Formula; Space group; System; Theory; Remark; Result; expt.
M-TaEuO4; -; -; r²SCAN; the magnetic order is undecided; magnetization M 1.00 Bohr magnetons per atom; -
CsCl-type AlIr; -; -; PBE; -; V/N 13.7 Å3/atom; -
herbertsmithite (Cu3ZnO6H6Cl2); -; pair: Cu Zn; PET-OMATPES, in a cluster expansion on structures that the potential relaxed and DFT didn't; or higher; temperature of complete disorder from a cluster expansion fitted to a machine-learned potential 4000 K; -
Ac2YO3I3; P2_1/m, monoclinic; NSP calculation; r2SCAN+rVV10; -; bulk modulus B_0 32 GPa; -
FeCsO; I4/mmm, tetragonal; -; r2SCAN+U; -; magnetization M 0.00 Bohr magnetons per atom; -
Na2SO3; P-3, trigonal; compare: mixture; RPBE against the same mixture; -; RPBE formation energy with respect to the mixture of competing phases 52 meV/atom; -
HfMgS3; Fddd, orthorhombic; -; r²SCAN; -; "shear modulus 42.9 GPa; Young's modulus (Y) 105 GPa"; -
ScKFr2Br6; Fm-3m, cubic; -; r2SCAN+rVV10; -; "ρ_calc 4.51 g/cm3; energy above the convex hull of competing phases 4 meV/atom"; -
Rb2Co2O5; Cmce; -; r2SCAN+U; -; calculated lowest direct bandgap 1.82 eV; -
defect chalcopyrite Al2CdTe4; -; -; r2SCAN+rVV10; -; "shear modulus 18 GPa; Young's modulus (Y) 46 GPa"; -
AlSrRbF6; P3m1, trigonal; -; HSE06; -; calculated electronic band gap 8.90 eV; -
BeNaN; Pnma, orthorhombic; -; r2SCAN+rVV10; -; V/N 11.7 Å3/atom; -
Mg2CaN2; P-3m1, trigonal; -; HSE06, on the structure from r2SCAN, of the electrons alone, at long wavelengths; -; "n_HSE06 2.221; HSE06 birefringence 0.090"; -
KLaIrO5; P-1; -; a learned potential, which relaxed it where DFT didn't; -; "V (MLIP-relaxed) 14.84 Å3/atom; formation energy from geometry optimization with a machine learning interatomic potential alone -1.832 eV atom⁻¹; energy relative to competing phases after MLIP-only relaxation 96 meV/atom"; -
Zn4RbP3; P4/mmm, tetragonal; -; r2SCAN+rVV10; -; "shear modulus 28 GPa; Young's modulus (Y) 70 GPa"; -
Co4MnPr; P-6m2, hexagonal; -; r²SCAN; -; "ρ_calc 7.99 g/cm3; N(E_F) 0.53 per eV per atom"; -
wurtzite MgSe; -; -; HSEsol; -; V/N 25.9 Å3/atom; -
BeFe4P; P-3m1, trigonal; -; r²SCAN; -; V/N 10.9 Å3/atom; -
CuNpO4; P21/c; -; r²SCAN; -; magnetization M 0.00 Bohr magnetons per atom; -
Sn3Ti2Zr3C; P6_3/mcm, hexagonal; -; r²SCAN; -; "ρ_calc 7.25 g/cm3; energy above the convex hull of competing phases -21 meV/atom; cohesive energy 5.61 eV atom⁻¹; N(E_F) 0.64 per eV per atom"; -
Ni2Si; Cmc2_1, orthorhombic; -; r²SCAN; -; mismatch between the occupied Ni d states and those of Pd 0.21 eV; -
AlLuN2; R-3m, rhombohedral; -; HSEsol; -; "calculated lowest direct bandgap 3.39 eV; ρ_calc 8.98 g/cm3; energy above the convex hull of competing phases 266 meV/atom"; -
BiNaF6; Fm-3m, cubic; -; HSE06; -; calculated lowest direct bandgap 5.27 eV; -
K3HoS3; C2/m; -; r²SCAN; -; V/N 33.0 Å3/atom; -
Al2Mg6O9; P-31m, trigonal; -; r2SCANh; -; V/N 9.2 Å3/atom; -
BiPbCsBr6; P2_1, monoclinic; gap: HSE06, wavelength: 589, thickness: 500; r2SCAN+rVV10; -; calculated Kane parameter E_p for the transition across the lowest direct bandgap 0.64 eV; -
Bi3La2Cs3; Pmmn, orthorhombic; -; HSE06; -; calculated lowest direct bandgap 0.88 eV; -
RbAuMo2F6; Fm-3m; -; r2SCAN+U; -; magnetization M 0.04 Bohr magnetons per atom; -
NbCuBa2O6; Fm-3m, cubic; -; r²SCAN; -; V/N 13.1 Å3/atom; -
NaVF3; Pnma; -; r2SCAN+rVV10; -; magnetization M 0.00 Bohr magnetons per atom; -
Cs2HBr; P4/mmm, tetragonal; -; r2SCAN+rVV10; -; magnetization M 0.00 Bohr magnetons per atom; -
Co(VO)2(PO4)2·4H2O; I4/m, tetragonal; -; r2SCAN+U; -; V/N 9.7 Å3/atom; volume 10.03 Å³/atom (296 K, diffraction)